MoTiS₄ [R3m, No. 160], at the lattice parameters of ZrMoS₄
functional: HSE06+D3(BJ)
density of states within about 0.2 eV of the Fermi level: 0.214 states/eV per atom

LiO [P4₂/mnm, No. 136], uniaxially strained by +0.8% along [100]
functional: BLYP
volume: 10 Å³/atom
observed: unstrained LiO (P63/mmc): volume = 8.47 Å³/atom (diffraction)

CoAgSe₂ [I4̄2d, No. 122]
functional: HSEsol
net moment: 0.2 μB/atom

Ir₂CaC₂ [Fddd, No. 70]
functional: DFT-PBEsol
lowest optical phonon at the zone centre (negative if imaginary): 66.75 cm⁻¹